First-principles data

Q: What does MACE-MPA-0+D3(BJ) (machine-learned potential) give for In3Ga2P2As3 (R3m)?
A: The volume per atom is 25.3 A^3/atom.

Q: What does GGA-PBEsol give for SnGe2S4O2 (P1)?
A: The volume per atom is 21.4 A^3/atom.

Task: estimate the GGA-PBEsol result for Ni2GeSi (P2_1).
Answer: volume per atom 11.9 A^3/atom

Task: estimate the EAM (force field) result for W2Mo (Cmme).
Answer: volume per atom 15.8 A^3/atom

Q: What does PBE+D3(BJ) give for Bi2Sb2Te3Se3 (Pm)?
A: The volume per atom is 30.0 A^3/atom.

Q: What does MACE-MPA-0 (machine-learned potential) give for Pd3Ru2PtSi3 (Amm2)?
A: The volume per atom is 14.2 A^3/atom.

Task: estimate the PET-OMat-S (machine-learned potential) result for BAlAsSb (Cm).
Answer: volume per atom 21.3 A^3/atom

Task: estimate the PBE+D3(BJ) result for TiZrNTe2 (R3m).
Answer: volume per atom 19.3 A^3/atom

Task: estimate the r²SCAN result for Co3Ni3Sn4Te2S2 (Cm).
Answer: volume per atom 17.3 A^3/atom

Q: What does GGA-PBE give for TiHfCN (P4/mmm)?
A: The volume per atom is 11.2 A^3/atom.

Task: estimate the rev-vdW-DF2 result for MgZnSe2 (P-4m2).
Answer: volume per atom 25.3 A^3/atom

Q: What does revPBE give for CaMg2Ni3H9 (P-3m1)?
A: The volume per atom is 8.1 A^3/atom.

Task: estimate the LDA result for CuAlSSe (Cc).
Answer: volume per atom 19.3 A^3/atom

Task: estimate the GGA-PBE result for Pt3In5Ga (I-4m2).
Answer: volume per atom 22.0 A^3/atom

Q: What does PBEsol+D3(BJ) give for Li2Zn2SbP (P-4m2)?
A: The volume per atom is 17.1 A^3/atom.

Task: estimate the PET-MAD-S 1.6 (machine-learned potential) result for Pb2GeSi9C12 (P3m1).
Answer: volume per atom 11.6 A^3/atom

Task: estimate the GGA-PBEsol result for Li4TaBiNbVO12 (R3).
Answer: volume per atom 10.4 A^3/atom

Task: estimate the GGA-PBE result for rock-salt PbTe.
Answer: volume per atom 35.4 A^3/atom
Experiment gives it a volume of 33.73 Å³/atom (diffraction).

Task: estimate the SevenNet-l3i5 (machine-learned potential) result for zinc-blende TiC (F-43m).
Answer: volume per atom 13.2 A^3/atom
In the lab, TiC (Fm-3m) shows a volume of 10.13 Å³/atom (diffraction).

Task: estimate the SevenNet-l3i5 (machine-learned potential) result for Cd6TeS3Se2 (Cm).
Answer: volume per atom 29.0 A^3/atom

Q: What does SevenNet-0 (machine-learned potential) give for HfSi2GeO8 (P-1)?
A: The volume per atom is 9.5 A^3/atom.

Task: estimate the GGA-PBE result for Li4AsVO6 (C2).
Answer: volume per atom 9.1 A^3/atom

Task: estimate the GGA-PBEsol result for LiGaSe2 (P-4m2).
Answer: volume per atom 23.0 A^3/atom
Experimentally, LiGaSe2 (Pna21) has a volume of 22.98 Å³/atom (diffraction).

Task: estimate the PET-OMat-S (machine-learned potential) result for 6R-CaSi2 (R-3m).
Answer: volume per atom 22.0 A^3/atom
Experiment gives CaSi2 (P-3m1) a volume of 22.25 Å³/atom (diffraction).